Calculated properties

La₆Pb₃O₂ (I4/mmm); MACE-MPA-0 (machine-learned potential) (remark: without LO-TO splitting); highest zone-center phonon frequency: 224 cm-1
Sn2SiS3Se3 (P3m1); r2SCAN+D3(BJ)-ATM (remark: without LO-TO splitting); highest zone-center phonon frequency: 462 cm-1
Ag2TeF6 (P-31m); HSE06 (remark: without LO-TO splitting); highest zone-center phonon frequency: 511 cm-1
Li₂Ga₂SeTe₃ (C2); r2SCAN (remark: without LO-TO splitting); highest zone-center phonon frequency: 333 cm-1
Pb₅Sn₂S₅Se₂ (R3m); PBEsol (remark: without LO-TO splitting); highest zone-center phonon frequency: 232 cm-1
Zn₃Al (I4/mmm); HSE06 (remark: without LO-TO splitting); highest zone-center phonon frequency: 224 cm-1
Cd2Hg2ZnSe5 (Imm2); PET-OMat-S (machine-learned potential) (remark: without LO-TO splitting); highest zone-center phonon frequency: 194 cm-1
monoclinic BaCO₃; r2SCAN (remark: without LO-TO splitting); highest zone-center phonon frequency: 1442 cm-1; vs expt.: BaCO3 (Pnma): highest zone-centre phonon 1520 cm⁻¹ (unpolarised Raman)
BaSrSn₂Se₆ (Amm2); PBEsol (remark: without LO-TO splitting); highest zone-center phonon frequency: 170 cm-1
NaLi₂F₃ (Immm); HSE06 (remark: without LO-TO splitting); highest zone-center phonon frequency: 511 cm-1
YGa₂Si₂ (P3̄m1); PBEsol (remark: without LO-TO splitting); highest zone-center phonon frequency: 332 cm-1
TiWInC (P6̄m2); PBEsol (remark: without LO-TO splitting); highest zone-center phonon frequency: 696 cm-1
Sn₇C (Pmm2); LDA (remark: without LO-TO splitting); highest zone-center phonon frequency: 509 cm-1
TiTa₄Mo (C2/m), uniaxially strained by -1.5% along [100]; PBEsol (remark: without LO-TO splitting); highest zone-center phonon frequency: 238 cm-1
SrCaI4 (P2/m), +1% biaxial strain in the (100) plane; SevenNet-0+D3(BJ) (machine-learned potential) (remark: without LO-TO splitting); highest zone-center phonon frequency: 170 cm-1
Ca₃In₂Ga (Cmmm); PET-MAD-S 1.6 (machine-learned potential) (remark: without LO-TO splitting); highest zone-center phonon frequency: 196 cm-1
TiNb₂RuN₄ (P3̄m1); PBEsol (remark: without LO-TO splitting); highest zone-center phonon frequency: 594 cm-1
NiAs-type CrSe (P6₃/mmc); MACE-MPA-0 (machine-learned potential) (remark: not the ground state; without LO-TO splitting); highest zone-center phonon frequency: 183 cm-1
MgCd₃Hg₂S₆ (P3m1), uniaxial ε_[112̄0] = +1.6%, ε⊥ = 0; PBEsol (remark: without LO-TO splitting); highest zone-center phonon frequency: 350 cm-1
R-Nb2O5 (C2/m), -2% uniaxial strain along [010]; r2SCAN (remark: without LO-TO splitting); highest zone-center phonon frequency: 832 cm-1; vs expt.: unstrained Nb2O5 (N, C2/m): highest zone-centre phonon 995 cm⁻¹ (298 K)
GaAl2P2As (Imm2); r2SCAN (remark: without LO-TO splitting); highest zone-center phonon frequency: 438 cm-1
D022-Mn3Ga (I4/mmm), +1% uniaxial strain along [001]; r2SCAN (remark: without LO-TO splitting); highest zone-center phonon frequency: 258 cm-1
ZrTaAu₈ (Cmmm); r2SCAN (remark: without LO-TO splitting); highest zone-center phonon frequency: 212 cm-1
SrCaNCl (R3̄m); r2SCAN (remark: without LO-TO splitting); highest zone-center phonon frequency: 487 cm-1